Calculated properties

compound, symmetry, case, experimental value, method, remark, result
ZrCuGa, "Pnma, no. 62", "point defect Mn_Cu, 1-in-8 replacement", -, r²SCAN, doubtful, net spin magnetization integrated over the cell 1.487 μ_B
PdAu2Cu2Zn2(001) surface, "C2/m, no. 12", 6.3 Å slab, -, PET-OMAD-S (machine-learned potential), -, surface energy γ 1.54 J m-2
Mg2TaPt3, P4/mmm, "Cd substituting for Mg, 1 in 8", -, r2SCAN+SOC, -, energy of substitution 0.91 eV
Mn2IrO4, "Cmmm, no. 65", -, -, vdW-DF-cx, -, formation energy -1.29 eV per atom
FePt3Cu2(010) surface, "Cmmm, no. 65", 5.8 Å slab, -, GGA-PBEsol, -, total magnetic moment per atom 0.72 μ_B/atom
Sr2Zn2Sb2O, "P6_3/mmc, no. 194", "neutral point defect V_Sr (6-fold site), simulation box of 42 atoms", -, r²SCAN, -, average nearest-neighbor outward relaxation at the defect site -0.030 Å; maximum atomic displacement in the host lattice 0.062 Å
YbRu2Ge2, "I4/mmm, no. 139", -, -, r2SCAN+SOC, "doubtful: the average over energy may be far from the value at the Fermi level itself, and can even change the other way", mean density of states in a window of roughly ±0.2 eV centred on EF 2.933 states/eV per atom
Pt9AlSn2, "P4/mmm, no. 123", "neutral point defect Al_Sn, 24-atom simulation cell, with respect to the elemental phases", -, LDA, doubtful: it includes the strain energy of another functional's geometry, defect formation energy -0.84 eV
L21 Rh2CuSn(110) surface, -, 6.5 Å slab, -, r²SCAN, -, surface energy γ 1.70 J m-2
MgCdTeSe, "Cc, no. 9", -, -, r2SCAN+D3(BJ)+SOC, -, volume 30.3 Å^3/atom
TiMo11(010) surface, "Cmmm, no. 65", 6.6 Å slab, -, r²SCAN, -, surface energy γ 3.12 J m-2
YAl, "Pm-3m, no. 221", -, -, SevenNet-0 (machine-learned potential), -, Hill-averaged shear modulus GH 18.95 GPa; VRH-averaged elastic modulus E 51.47 GPa; stiffness matrix element C11 69.02 GPa; stiffness matrix element C12 56.25 GPa; stiffness matrix element C44 37.68 GPa; VRH Poisson's ratio 0.358
LaPd8Cu4, "C2/m, no. 12", "point defect Cd_Pd (12-fold site), 1-in-16 replacement", -, GGA-PBEsol, -, energy of substitution -0.36 eV
Sn3S3Se2Te, Cm, -, -, rVV10, -, formation energy -0.32 eV per atom
cubic magnesium silicide, -, "point defect Zr_Mg, 6.25% Zr-doped", undoped Mg2Si (Fm-3m): band gap 0.78 eV (optical indirect gap), r²SCAN, "doubtful: the moment doesn't fit the electron count, so bands are partly filled on this k-mesh", theoretical largest gap near EF 0.386 eV; theoretical energy of the lowest unoccupied state relative to the highest occupied state 0.000 eV
ScFeSi(100) surface, "I4/mmm, no. 139", 3.8 Å slab, -, PBEsol+SOC, -, mean density of states in a window of roughly ±0.2 eV centred on EF 1.078 states/eV per atom; largest single-site spin moment (m_max) 2.109 μ_B; largest absolute orbital contribution to an atom's magnetic moment 0.080 μ_B
Nb4ZnSnC2, P-6m2, "Li substituting for Zn, 1 in 4", -, r2SCAN+D3(BJ)-ATM+SOC, doubtful: it includes the strain energy of another functional's geometry, energy of substitution 1.07 eV
TiAg2Al9, "P4/mmm, no. 123", "point defect Mg_Ag, 1-in-8 replacement", -, SOGGA11, -, mean density of states in a window of roughly ±0.4 eV centred on EF 0.414 states/eV per atom
TaWO4(100) surface, "Pmn2_1, no. 31", 5.5 Å slab, -, HSE, doubtful: it includes the strain energy of another functional's geometry, surface energy γ 1.03 J m-2
HfCrRuAl, "F-43m, no. 216", "neutral point defect V_Al, simulation box of 32 atoms", -, LDA, doubtful, net spin magnetization integrated over the cell 25 μ_B
CrFePd3Pt3, "Amm2, no. 38", -, -, GGA-PBEsol, -, volume 14.2 Å^3/atom
ZrIrAs, "Imm2, no. 44", -, -, revTPSS, -, mean density of states in a window of roughly ±0.4 eV centred on EF 0.433 states/eV per atom
HfTi2Cu4Si4, "Imm2, no. 44", -, -, PET-OMAD-S (machine-learned potential), -, B0 145 GPa
SrLaNiO4(100) surface, "I4mm, no. 107", 7.6 Å slab, -, r²SCAN, -, total magnetic moment per atom 0.14 μ_B/atom
NiC2O4, P21/c, "Cu substituting for Ni, 1 in 4", -, r2SCAN+rVV10, not the ground state; doubtful, net spin magnetization integrated over the cell 5 μ_B; largest single-site spin moment (m_max) 1.701 μ_B
W2Mo2P5As3, "Cm, no. 8", "neutral point defect Mo_W (next to 3 As and 4 P), simulation box of 36 atoms", -, r²SCAN, -, mean density of states in a window of roughly ±0.4 eV centred on EF 0.192 states/eV per atom
Nb3CN2, "P-6m2, no. 187", -, -, r²SCAN, -, mean density of states in a window of roughly ±0.4 eV centred on EF 0.389 states/eV per atom
Nb3Ru5Co2Ag2, "Pm, no. 6", "neutral point defect Ag_Ru (next to 2 Co, 4 Nb and 6 Ru), simulation box of 24 atoms", -, PBEsol+DMFT, -, maximum dynamically screened moment of a d shell in the paramagnetic state 0.413 μ_B; largest unscreened (instantaneous) d-shell local moment 1.738 μ_B
TaWSi4(110) surface, "P4/mmm, no. 123", 4.6 Å slab, -, HSE, -, mean density of states in a window of roughly ±0.2 eV centred on EF 0.473 states/eV per atom
LaAuSTe, "R-3m, no. 166", "sheet, 1-layer slab", -, r2SCAN+D3(BJ), -, workfunction 4.99 eV
RbGeSbBr6, P312, "(11-20) surface, 7.2 Å film", -, HSE, -, theoretical minimum direct band gap 3.436 eV
Ta5Nb2N7, "P-6m2, no. 187", "vanadium replacing Nb, 12.5% V-doped", -, r²SCAN, -, a-axis length 2.936 Å; unit-cell parameter c 20.12 Å; average distance from the dopant site to its 6 nearest neighbors 2.196 Å; ΔV_atom/V_atom -0.660 %